Calculations on Ag$_3$CuF$_8$ in #166 with PBE0 yield a calculated maximum gap around the Fermi energy of 2.684 eV and a largest local magnetic moment (spin contribution) of 1.173 μB.
With LAK, we obtain for substitutional magnesium on the indium site in InGa$_2$AlP$_4$ in #25 (1 in 4) a calculated maximum gap around the Fermi energy of 2.141 eV and a calculated HOMO-LUMO gap of 0.000 eV.
Calculations on substitutional tungsten on the niobium site in TaNbO$_5$ in #12 (1 in 4) with DFT (LDA) yield a calculated maximum gap around the Fermi energy of 1.571 eV and a calculated HOMO-LUMO gap of 0.000 eV.
With r2SCANh, we obtain for Ge2Bi2Te5 in R3m a calculated maximum gap around the Fermi energy of 0.596 eV and a calculated HOMO-LUMO gap of 0.596 eV.
Calculations on a neutral calcium vacancy defect (site 1 of 2) in Ca$_4$Sn$_3$GeN$_8$ in #166 (32-atom cell) with DFT-HSE06 yield a calculated maximum gap around the Fermi energy of 2.459 eV, a calculated HOMO-LUMO gap of 0.000 eV, a net spin magnetic moment per cell of 2 μB and a largest local magnetic moment (spin contribution) of 0.153 μB.
Calculations on a sheet of ZrWMoS6 with HISS (remark: doubtful) yield a calculated maximum gap around the Fermi energy of 0.943 eV.
Calculations on the neutral sulfur self-interstitial in BaZnOS (barium zinc oxysulfide) in #29 (32-atom cell) with rev-vdW-DF2 yield a calculated maximum gap around the Fermi energy of 1.884 eV and a calculated HOMO-LUMO gap of 1.884 eV. In the lab, undoped BaZnOS (Cmcm) shows a band gap of 3.9 eV (powder, diffuse reflectance).
With HSE06+D3(BJ), we obtain for substitutional phosphorus on the selenium site (site 1 of 4) in In$_3$GaSe$_4$ in #187 (1 in 24) a calculated maximum gap around the Fermi energy of 0.602 eV, a calculated HOMO-LUMO gap of 0.000 eV and a largest local magnetic moment (spin contribution) of 0.276 μB.
Calculations on substitutional gallium on the aluminum site in YAlO$_3$ (yttrium orthoaluminate) in #62 (1 in 8) with DFT-r2SCAN yield a calculated maximum gap around the Fermi energy of 6.302 eV and a calculated HOMO-LUMO gap of 6.302 eV.
Calculations on a neutral Cd vacancy (site 1 of 2) in NaCdSbS3 in C2/c (24-atom cell) with DFT-PBEsol yield a calculated maximum gap around the Fermi energy of 0.732 eV and a calculated HOMO-LUMO gap of 0.000 eV.
Calculations on the neutral boron self-interstitial in r-boron nitride (64-atom cell) with r2SCAN+rVV10 yield a calculated maximum gap around the Fermi energy of 1.243 eV and a calculated HOMO-LUMO gap of 1.243 eV. Experiment gives undoped BN (3-layer polytype, R3m) an optical gap of 5.95 eV (8 K, micro-photoluminescence).
Calculations on substitutional phosphorus on the selenium site in Te$_2$Se in #160 (1 in 16) with r2SCAN+rVV10 yield a calculated maximum gap around the Fermi energy of 0.587 eV and a calculated HOMO-LUMO gap of 0.000 eV.
With DFT-PBEsol, we obtain for an atomically thin sheet of Li$_2$HfCl$_6$ (lithium hafnium chloride) a calculated maximum gap around the Fermi energy of 4.157 eV and a calculated HOMO-LUMO gap of 4.157 eV.
Calculations on substitutional zinc on the cadmium site in Ag$_2$CdSnSTe$_3$ in #8 (1 in 4) with HISS (remark: doubtful) yield a calculated maximum gap around the Fermi energy of 0.961 eV.
Calculations on a neutral sulfur vacancy defect in KNa$_2$PO$_3$S in #8 (32-atom cell) with HSE12 yield a calculated maximum gap around the Fermi energy of 3.818 eV and a calculated HOMO-LUMO gap of 3.818 eV.
Calculations on Li$_3$RhH$_4$ in #63 with DFT (LDA) yield a calculated maximum gap around the Fermi energy of 0.351 eV and a calculated HOMO-LUMO gap of 0.351 eV.
Calculations on a neutral fluorine vacancy defect in IrAlF$_6$ in #148 (32-atom cell) with DFT-HSE06 yield a calculated maximum gap around the Fermi energy of 2.776 eV, a calculated HOMO-LUMO gap of 2.776 eV, a net spin magnetic moment per cell of 1 μB and a largest local magnetic moment (spin contribution) of 0.567 μB.
With DFT-HSE06, we obtain for a neutral oxygen vacancy defect (4-fold site) in ZnSiO$_3$ (zinc metasilicate) in #62 (40-atom cell) a calculated maximum gap around the Fermi energy of 3.639 eV and a calculated HOMO-LUMO gap of 3.639 eV.
Calculations on a neutral aluminum vacancy defect in SrAl$_2$As$_2$ in #166 (35-atom cell) with DFT-PBEsol yield a calculated maximum gap around the Fermi energy of 0.284 eV and a calculated HOMO-LUMO gap of 0.000 eV.
Calculations on substitutional sulfur on the arsenic site (site 1 of 4) in InAl$_5$P$_2$As$_4$ in #1 (1 in 8) with DFT-HSE06 yield a calculated maximum gap around the Fermi energy of 2.017 eV and a calculated HOMO-LUMO gap of 0.000 eV.
Calculations on substitutional bismuth on the antimony site in Ga$_4$GeSb$_2$Se in #121 (1 in 10) with DFT-HSE06 yield a calculated maximum gap around the Fermi energy of 0.663 eV and a calculated HOMO-LUMO gap of 0.663 eV.
With DFT-HSE06, we obtain for CsMg$_4$P$_2$As in #123 a calculated maximum gap around the Fermi energy of 1.891 eV and a calculated HOMO-LUMO gap of 1.891 eV.
With DFT-HSE06, we obtain for substitutional molybdenum on the copper site in tetragonal spinel GeCu$_2$O$_4$ (1 in 8) (remark: doubtful: the moment doesn't fit the electron count, so bands are partly filled on this k-mesh) a calculated maximum gap around the Fermi energy of 0.893 eV, a calculated HOMO-LUMO gap of 0.000 eV, a net spin magnetic moment per cell of 2.5 μB and a largest local magnetic moment (spin contribution) of 1.858 μB.
With SCAN0, we obtain for substitutional cadmium on the scandium site in Sc$_2$In$_2$GaN$_5$ in #71 (1 in 6) (remark: doubtful: the moment doesn't fit the electron count, so bands are partly filled on this k-mesh) a calculated maximum gap around the Fermi energy of 1.781 eV, a calculated HOMO-LUMO gap of 0.000 eV, a net spin magnetic moment per cell of 0.750 μB and a largest local magnetic moment (spin contribution) of 0.157 μB.